Calculated properties

Calculations on WRuCoPt (#47) with PET-OMat-S (machine-learned potential) (remark: without LO-TO splitting) yield a highest-frequency Γ mode without LO–TO splitting of 212 cm-1.

Calculations on Sn4S5 (I4/m) with GGA-PBEsol (remark: without LO-TO splitting) yield a highest-frequency Γ mode without LO–TO splitting of 202 cm-1.

Calculations on CaLaIrCu (Amm2) with vdW-DF-C09 (remark: without LO-TO splitting) yield a highest-frequency Γ mode without LO–TO splitting of 203 cm-1.

With GGA-PBEsol, we obtain for Y2AgSn (Fm-3m) (remark: without LO-TO splitting) a highest-frequency Γ mode without LO–TO splitting of 155 cm-1.

With GGA-PBEsol, we obtain for BaSr5SSe3Te2 (#8) (-0.8% strain applied along the [100] axis) (remark: without LO-TO splitting) a highest-frequency Γ mode without LO–TO splitting of 189 cm-1.

Calculations on Mg2Y2LuIn (P-3m1) with r²SCAN (remark: without LO-TO splitting) yield a highest-frequency Γ mode without LO–TO splitting of 242 cm-1.

Calculations on double perovskite Cs2NaInF6 with HSE06 (remark: without LO-TO splitting) yield a highest-frequency Γ mode without LO–TO splitting of 477 cm-1.

Calculations on AgGaSiSe4 (I-4) with PET-OMAD-S (machine-learned potential) (remark: without LO-TO splitting) yield a highest-frequency Γ mode without LO–TO splitting of 412 cm-1.

With HSE06, we obtain for RbAu3Si (#160) (+1.5% isotropic strain within the (11-20) plane) (remark: without LO-TO splitting) a highest-frequency Γ mode without LO–TO splitting of 297 cm-1.

Calculations on AgCu2I4 (#111) (-2.4% isotropic strain within the (001) plane) with PET-MAD-S 1.6 (machine-learned potential) (remark: without LO-TO splitting) yield a highest-frequency Γ mode without LO–TO splitting of 171 cm-1.

With HISS, we obtain for La2NiCuC (#123) (remark: without LO-TO splitting) a highest-frequency Γ mode without LO–TO splitting of 747 cm-1.

Calculations on pyrite-type MgO2 with r²SCAN (remark: without LO-TO splitting) yield a highest-frequency Γ mode without LO–TO splitting of 909 cm-1.

Calculations on AgTlSnCl5F (#1) with rVV10 (remark: without LO-TO splitting) yield a highest-frequency Γ mode without LO–TO splitting of 444 cm-1.

Calculations on Zr2RuAl3 (R-3m) with HISS (remark: without LO-TO splitting) yield a highest-frequency Γ mode without LO–TO splitting of 465 cm-1.

With Stillinger-Weber (force field), we obtain for Cd3ZnSeTe3 (#160) (biaxially strained by -2.25% in the (10-10) plane, cell otherwise fixed) (remark: without LO-TO splitting) a highest-frequency Γ mode without LO–TO splitting of 297 cm-1.

With r²SCAN, we obtain for CaZnGa2Al (#119) (remark: without LO-TO splitting) a highest-frequency Γ mode without LO–TO splitting of 282 cm-1.

With r²SCAN+D4, we obtain for ordered CaS0.75Se0.25 (#123) (at 0.5 GPa) (remark: without LO-TO splitting) a highest-frequency Γ mode without LO–TO splitting of 290 cm-1.

Calculations on ordered Si0.125Ge0.875 (#115) (at 8 GPa) with r²SCAN (remark: without LO-TO splitting) yield a highest-frequency Γ mode without LO–TO splitting of 435 cm-1.

With r²SCAN+D3(BJ), we obtain for BiSb3STe5 (#6) (+2.4% strain applied along the [001] axis) (remark: without LO-TO splitting) a highest-frequency Γ mode without LO–TO splitting of 186 cm-1.

Calculations on MoCu2 (#139) with r²SCAN (remark: without LO-TO splitting) yield a highest-frequency Γ mode without LO–TO splitting of 233 cm-1.

Calculations on CaCuPtSi2 (#119) (biaxially strained by +2.4% in the (001) plane, cell otherwise fixed) with HSE06 (remark: without LO-TO splitting) yield a highest-frequency Γ mode without LO–TO splitting of 352 cm-1.

Calculations on 2H-VS2 (P63/mmc) with rVV10 (remark: without LO-TO splitting) yield a highest-frequency Γ mode without LO–TO splitting of 404 cm-1. In experiments on VS2 (P-3m1), the highest zone-centre phonon is 390 cm⁻¹ (powder, 5 K, far-infrared absorption in a CsI pellet).

With SevenNet-0 (machine-learned potential), we obtain for CaPb2F6 (Immm) (remark: without LO-TO splitting) a highest-frequency Γ mode without LO–TO splitting of 315 cm-1.

Calculations on BaLaRu2Ge2 (#99) with GGA-PBEsol (remark: without LO-TO splitting) yield a highest-frequency Γ mode without LO–TO splitting of 260 cm-1.